DFT results

Formula, Symmetry, Functional, Remark, Result, experiment
CdSnGeAsP, P1, hybrid DFT (HSE06), -, theoretical direct band gap 0.86 eV, -
half-Heusler TaFeSb, F-43m, hybrid DFT (HSE06), -, theoretical direct band gap 2.42 eV, -
half-Heusler ZrNiSn, "F-43m, cubic", hybrid DFT (HSE06), -, theoretical direct band gap 1.23 eV; crystal density 7.88 g cm⁻³; decomposition energy ΔEd (compound minus competing phases) -190 meV per atom, "smallest direct gap = 1.0 eV (half-Heusler, single crystal, optical reflectivity with Kramers-Kronig analysis), density = 7.81 g/cm³ (MgAgAs type, X-ray density, X-ray powder diffraction)"
monoclinic Ge2SiS6, "C2/c, monoclinic", hybrid DFT (HSE06), -, theoretical direct band gap 2.88 eV, -
tetragonal LaAgOTe, "P4/nmm, tetragonal", hybrid DFT (HSE06), -, theoretical direct band gap 2.40 eV, -
tetragonal Sr2Cu2CoO2Se2, "I4/mmm, tetragonal", hybrid DFT (HSE06), -, theoretical direct band gap 2.32 eV, -
trigonal Cd3Te2S, "P3m1, trigonal", hybrid DFT (HSE06), -, theoretical direct band gap 0.99 eV; crystal density 5.42 g cm⁻³; decomposition energy ΔEd (compound minus competing phases) 47 meV per atom, -
triclinic MgSbF5, "P-1, triclinic", r²SCAN+rVV10, -, theoretical direct band gap 4.95 eV, -
cubic perovskite LaAlO3, -, hybrid DFT (HSE06), -, theoretical direct band gap 5.02 eV; bandgap calculated with spin–orbit coupling (SOC) 4.85 eV, "LaAlO3 (amorphous): band gap = 5.6 eV; LaAlO3 (perovskite, R-3c): band gap = 5.6 eV"
diamond cubic Si, "Fd-3m, cubic", hybrid DFT (HSE06), -, theoretical direct band gap 3.31 eV, "smallest direct gap = 3.4 eV (298 K, at Γ)"
β′-MoO3, P21/c, hybrid DFT (HSE06), -, theoretical direct band gap 2.83 eV, "MoO3 (orthorhombic alpha-MoO3, Pnma): smallest direct gap = 3.2 eV (nanostructure, diffuse reflectance spectroscopy)"
tetragonal Ag2HgSnSe4, "I-4, tetragonal", hybrid DFT (HSE06), -, theoretical direct band gap 0.43 eV, -
antifluorite Li2S, -, hybrid DFT (HSE06), -, theoretical direct band gap 5.39 eV, -
beta-GaO(OH), "Pmn21, orthorhombic", hybrid DFT (HSE06), -, theoretical direct band gap 5.20 eV; crystal density 5.39 g cm⁻³; decomposition energy ΔEd (compound minus competing phases) 20 meV per atom, "GaO(OH) (Pnma): band gap = 4.9 eV (nanostructure, UV-vis absorption); GaO(OH) (orthorhombic, Pnma): density = 5.23 g/cm³ (298 K)"
trigonal GaGeO3, "P-31m, trigonal", hybrid DFT (HSE06), -, theoretical direct band gap 3.97 eV; bandgap calculated with spin–orbit coupling (SOC) 3.87 eV, -
rhombohedral Sc6WO12, "R-3, rhombohedral", hybrid DFT (HSE06), -, theoretical direct band gap 4.84 eV; bandgap calculated with spin–orbit coupling (SOC) 4.61 eV, -
orthorhombic Co2O3, "Pbcn, orthorhombic", DFT (r2SCAN), -, theoretical direct band gap 1.22 eV, -
monoclinic ZnRuO4, "P2/c, monoclinic", hybrid DFT (HSE06), -, theoretical direct band gap 1.28 eV; bandgap calculated with spin–orbit coupling (SOC) 1.18 eV, -
trigonal TmAgTe2, "P3m1, trigonal", hybrid DFT (HSE06), 4f levels left out, theoretical direct band gap 2.50 eV; bandgap calculated with spin–orbit coupling (SOC) 1.51 eV, -
cubic ordered AlSb0.75As0.25, "P-43m, cubic", hybrid DFT (HSE06), -, theoretical direct band gap 1.57 eV, -
CdSiP2 chalcopyrite, -, hybrid DFT (HSE06), -, theoretical direct band gap 2.01 eV, "smallest direct gap = 2.71 eV (chalcopyrite, 90 K, thermoreflectance)"
PdIr2F9, P321, hybrid DFT (HSE06), -, theoretical direct band gap 0.54 eV, -
monoclinic Zn5In2S8, "P2, monoclinic", hybrid DFT (HSE06), -, theoretical direct band gap 2.67 eV; bandgap calculated with spin–orbit coupling (SOC) 2.66 eV, "Zn5In2S8 (P3m1): band gap = 2.88 eV (powder, diffuse reflectance); Zn5In2S8 (hexagonal): band gap = 2.84 eV"
tetragonal ZnBeS2, "I-42d, tetragonal", hybrid DFT (HSE06), -, theoretical direct band gap 4.14 eV; crystal density 3.41 g cm⁻³; decomposition energy ΔEd (compound minus competing phases) 18 meV per atom, -
monoclinic Rb2TeSe4, "C2/m, monoclinic", hybrid DFT (HSE06), -, theoretical direct band gap 1.79 eV, -
triclinic HfSe2S, "P-1, triclinic", hybrid DFT (HSE06), -, theoretical direct band gap 1.29 eV, -
CuMg2AlSe4, Pmn21, hybrid DFT (HSE06), -, theoretical direct band gap 2.83 eV; bandgap calculated with spin–orbit coupling (SOC) 2.77 eV, -
MgBe2Se3, Cmc21, hybrid DFT (HSE06), -, theoretical direct band gap 4.44 eV, -
β-HfF4, -, hybrid DFT (HSE06), -, theoretical direct band gap 7.90 eV, -
rhombohedral SrGa2Sb2O7, "R32, rhombohedral", hybrid DFT (HSE06), -, theoretical direct band gap 4.65 eV; bandgap calculated with spin–orbit coupling (SOC) 4.38 eV; crystal density 4.72 g cm⁻³; decomposition energy ΔEd (compound minus competing phases) 17 meV per atom, -
monoclinic NaCaTiTaO6, "Pc, monoclinic", hybrid DFT (HSE06), -, theoretical direct band gap 4.12 eV, -
AgCdAlTe3, I-42d, hybrid DFT (HSE06), -, theoretical direct band gap 1.78 eV, -